Within r2SCAN+SOC, MoWAl in Fmm2 (with the lattice vectors of TiWAl) is found to have a density of states within about 0.2 eV of the Fermi level of 0.713 states/eV per atom.
Within LDA, MnCo2Ge in Fm-3m (-4.5% biaxial strain parallel to (001), zero out-of-plane strain) is found to have a density of states within about 0.2 eV of the Fermi level of 0.534 states/eV per atom, a mean Fermi velocity of 3.424 10⁵ m/s, a spin polarisation near the Fermi level of 12.03 % and a largest spin moment on one atom of 2.770 μB. When unstrained MnCo2Ge (Fm-3m) is measured, the ordered moment is 3.25 μB (for Mn, XMCD).